Simulation summary

According to HISS, PbSi<sub>2</sub>CGe<sub>2</sub> [P3m1, no. 156] has a computed band gap of 0.00 eV. According to HISS+SOC, MoMg<sub>3</sub>P<sub>4</sub> [Pmn2<sub>1</sub>, no. 31] has a computed band gap of 1.47 eV. According to WC, Cs2Na2Mg4As3P [I4mm] has a computed band gap of 0.80 eV. At the HSE06 level, 2H-silver aluminium oxide shows a computed band gap of 2.88 eV. When AgAlO2 (orthorhombic β, Pna21) is measured, the band gap is 2.95 eV. At the HISS level, AlBNP [Pmm2] (+2.4% uniaxial strain along [001], other dimensions held) shows a computed band gap of 0.00 eV. According to TPSSh, TlGaF<sub>6</sub> [R-3, no. 148] has a computed band gap of 4.15 eV. At the N12 level, ordered Sn<sub>0.625</sub>Si<sub>0.375</sub> [Amm2, no. 38] shows a computed band gap of 0.00 eV. At the HSE06 level, PdP<sub>2</sub>O<sub>6</sub> [Pmna, no. 53] (-1.5% [100] uniaxial strain) shows a computed band gap of 4.05 eV. According to TPSS, tin(II) selenide [P6<sub>3</sub>mc, no. 186] (remark: doubtful: the gap is so narrow that the bands may be crossed or inverted) has a computed band gap of 0.12 eV. In the lab, SnSe (orthorhombic distorted rock salt) shows a band gap of 0.9 eV (300 K, indirect). According to LDA, ordered HgSi<sub>0.25</sub>Ge<sub>0.75</sub>Te [P3m1, no. 156] has a computed band gap of 0.00 eV. According to r2SCAN, Pd<sub>2</sub>Au<sub>3</sub> [Immm, no. 71] has a computed band gap of 0.00 eV. At the PBEsol level, dicesium telluride [Fm-3m, no. 225] shows a computed band gap of 1.87 eV. Experimentally, Cs2Te (Pnma) has a band gap of 3.3 eV. According to HISS, PdNb2S6 [C2/m] (remark: doubtful) has a computed band gap of 0.42 eV. According to HSE06, Ga4C3 [R-3m] (+1.6% biaxial strain in the (0001) plane, other dimensions held) has a computed band gap of 1.12 eV. At the HSE06 level, PtYGe [P6<sub>3</sub>mc, no. 186] (remark: doubtful) shows a computed band gap of 0.00 eV. At the HSE06 level, lithium orthophosphate [I-42m, no. 121] shows a computed band gap of 7.97 eV. Experimentally, Li3PO4 (Pnma) has an optical gap of 8.37 eV (single crystal, 78 K, optical absorption edge at K = 100 cm-1). At the HSE06 level, Sc2Rh2TeS [P-4m2] shows a computed band gap of 0.42 eV. At the LDA level, SrTiPd2Al [I-4m2] (on the lattice of SrScPd2Al) shows a computed band gap of 0.00 eV. At the DD-PBE0 level, CdSrCs<sub>2</sub>Cl<sub>6</sub> [Fm-3m, no. 225] ((110) biaxial strain, ε = -0.8%) shows a computed band gap of 7.43 eV. At the r2SCAN+D3(BJ) level, Cd<sub>2</sub>SrRb<sub>2</sub>S<sub>4</sub> [C2/m, no. 12] ((001) biaxial strain, ε = +1%) shows a computed band gap of 2.13 eV. At the PBEsol level, C14 MoBe<sub>2</sub> shows a computed band gap of 0.00 eV. At the WC level, Rb2SCl6 [Fm-3m] (+0.5% uniaxial strain along [111]) shows a computed band gap of 2.14 eV. At the PBEsol+SOC level, PbLi<sub>2</sub>GeS<sub>4</sub> [I-42m, no. 121] (-1.2% [001] uniaxial strain) shows a computed band gap of 1.51 eV. Experiment gives unstrained PbLi2GeS4 (tetragonal, I-42m) a band gap of 2.41 eV. According to HSE06, ScYOSe<sub>2</sub> [P4/nmm, no. 129] has a computed band gap of 0.54 eV. According to PBEsol+U, Y2CuZnP2O2 [P-4m2] (on the lattice of Y2CuZnAs2O2) has a computed band gap of 0.00 eV. According to HSE12s, Bi<sub>2</sub>Cd<sub>2</sub>Sr [C2/m, no. 12] (lattice fixed to that of SrZn<sub>2</sub>Bi<sub>2</sub>) has a computed band gap of 0.23 eV. According to HSE06, PdTiGe [P-62m, no. 189] ((0001) biaxial strain, ε = +3.6%) has a computed band gap of 0.00 eV. At the r2SCAN level, LiRh<sub>3</sub>Ca<sub>2</sub> [R-3m, no. 166] shows a computed band gap of 0.00 eV. At the WC level, Cu<sub>3</sub>Ni<sub>2</sub>Zn [P6/mmm, no. 191] shows a computed band gap of 0.00 eV. According to HSE06, MgK<sub>2</sub>C<sub>2</sub>O<sub>6</sub> [R-3m, no. 166] has a computed band gap of 6.08 eV. At the HSE06 level, Zn2STe [P3m1] (+3% uniaxial strain along [11-20], other dimensions held) shows a computed band gap of 1.22 eV. As measured, unstrained ZnS0.5Te0.5 (alloy) has a band gap of 2.36 eV. According to optB88-vdW, ordered TaSi<sub>1.5</sub>Ge<sub>0.5</sub>C<sub>2</sub> [I-4m2, no. 119] ((110) biaxial strain, ε = -1.5%) has a computed band gap of 0.00 eV.